Bi$_{3}$Ga$_{3}$Te$_{4}$Se$_{2}$ (space group P$\bar{1}$) by Hartree-Fock (remark: doubtful) => theoretical E$_{g}$ (direct) 3.771 eV
TaPO$_{5}$ (space group P4/nmm), same cell size and shape as TaSbO$_{5}$ by DFT (r2SCAN) => theoretical E$_{g}$ (direct) 3.565 eV
GaCu$_{2}$BS$_{4}$ (space group I$\bar{4}$) by TASK => theoretical E$_{g}$ (direct) 2.660 eV
KAuSe2O8 (space group P-1), on the lattice of RbAuSe2O8 by TASK => theoretical E$_{g}$ (direct) 2.630 eV
SrBaK$_{2}$I$_{6}$ (space group R3), (0001)-plane biaxial strain: -1.5%, cell clamped out of plane by TASK => theoretical E$_{g}$ (direct) 6.522 eV
KLi2As (space group R-3m), on the lattice of KLi2P by PBEsol+D3 => theoretical E$_{g}$ (direct) 0.340 eV
Ti$_{3}$S$_{5}$Se (space group R3), same cell size and shape as Hf$_{3}$S$_{5}$Se by HSE06+D3(BJ) => theoretical E$_{g}$ (direct) 0.967 eV
Zn$_{3}$SnSe$_{2}$STe (space group Cm) by TPSSh => theoretical E$_{g}$ (direct) 2.095 eV
Pt$_{2}$Se$_{2}$ClF$_{3}$ (space group P1) by DFT-LDA => theoretical E$_{g}$ (direct) 1.323 eV
disodium acetylide (space group Immm) by hybrid DFT (HSE06) => theoretical E$_{g}$ (direct) 4.838 eV
Ga$_{5}$InSb$_{6}$ (space group R3), -1% isotropic strain within the (0001) plane by GW (G0W0@r2SCAN) => theoretical E$_{g}$ (direct) 0.649 eV
LuRb$_{2}$CsI$_{6}$ (space group R3) by rev-vdW-DF2 => theoretical E$_{g}$ (direct) 3.586 eV
In$_{6}$SbAs$_{5}$ (space group Cm) by hybrid DFT (HSE06) (remark: doubtful) => theoretical E$_{g}$ (direct) 0.297 eV
OsGa3 (space group P42/mnm), -1.2% biaxial strain in the (001) plane by hybrid DFT (HSE06) => theoretical E$_{g}$ (direct) 1.504 eV
rock-salt aluminium nitride by hybrid DFT (HSE06) => theoretical E$_{g}$ (direct) 7.352 eV [measured: AlN (F-43m): smallest direct gap 5.93 eV (film, spectroscopic ellipsometry)]
Ba3CaSe4 (space group Cmmm) by hybrid DFT (HSE06) => theoretical E$_{g}$ (direct) 2.830 eV
zinc telluride (space group P6$_{3}$mc) by DD-r2SCANH => theoretical E$_{g}$ (direct) 2.522 eV [measured: ZnTe (cubic, F-43m): band gap 2.25 eV (300 K)]
SnSi$_{3}$O$_{8}$ (space group Immm) by DFT (r2SCAN) => theoretical E$_{g}$ (direct) 4.562 eV
wurtzite zinc monosulfide (space group P6$_{3}$mc), uniaxial [1$\bar{1}$00] strain of -1.5% by M05-2X => theoretical E$_{g}$ (direct) 5.764 eV [measured: unstrained ZnS (2H, P63mc): band gap 3.91 eV (2 K, gap at Gamma)]
PtSn$_{2}$Se$_{6}$ (space group P$\bar{3}$1m) by hybrid DFT (HSE06) => theoretical E$_{g}$ (direct) 1.732 eV
AgLuSSe (space group R$\bar{3}$m), -3% isotropic strain within the (11$\bar{2}$0) plane by optB88-vdW => theoretical E$_{g}$ (direct) 1.425 eV
monoclinic barium carbonate (space group P2$_{1}$/m), at p = 4 GPa by LC-ωPBE+SOC => theoretical E$_{g}$ (direct) 12.31 eV
GeSb$_{2}$S$_{2}$Te$_{2}$ (space group R3m), applied [11$\bar{2}$0]–[0001] shear of +1.2% by hybrid DFT (HSE06) (remark: doubtful: the gap is so narrow that the bands may be crossed or inverted) => theoretical E$_{g}$ (direct) 0.144 eV
Al$_{5}$InP$_{6}$ (space group C222) by DFT-LDA => theoretical E$_{g}$ (direct) 1.503 eV
BeZn3STe3 (space group R3m) by r2SCAN0 => theoretical E$_{g}$ (direct) 3.200 eV
Al$_{4}$ScN$_{5}$ (space group I$\bar{4}$m2) by B3PW91 => theoretical E$_{g}$ (direct) 4.231 eV [measured: Al0.8Sc0.2N (alloy, P63mc): band gap 5.0 eV (film, absorption edge from spectroscopic ellipsometry)]
CdAg$_{2}$GeSe$_{3}$Te (space group Cm) by hybrid DFT (HSE06) => theoretical E$_{g}$ (direct) 0.709 eV, directionally averaged hole effective mass (harmonic mean) 0.233 m0
SnSiSe4 (space group I-4) by hybrid DFT (HSE06) => theoretical E$_{g}$ (direct) 2.623 eV
CuAu-ordered InGaSb2 (space group P-4m2) by r2SCAN+rVV10 (remark: doubtful: the gap is so narrow that the bands may be crossed or inverted) => theoretical E$_{g}$ (direct) 0.087 eV [measured: Ga0.5In0.5Sb (alloy, F-43m): band gap 0.34 eV]
Ga$_{2}$In$_{2}$AsSb$_{3}$ (space group P$\bar{4}$m2), same cell size and shape as In$_{2}$Al$_{2}$AsSb$_{3}$ by hybrid DFT (HSE06) => theoretical E$_{g}$ (direct) 0.231 eV
Ca$_{2}$SrBaGe$_{2}$ (space group Pmn2$_{1}$) by MN12-SX => theoretical E$_{g}$ (direct) 0.837 eV
AlInN$_{2}$ (space group P3m1), at p = 7.5 GPa by DFT-LDA => theoretical E$_{g}$ (direct) 1.139 eV [measured: Al0.5In0.5N (alloy, wurtzite, P63mc): optical gap 2.56 eV (film, sputtered on sapphire, degenerate n-type 10^20-10^21 cm-3, Burstein-Moss shifted)]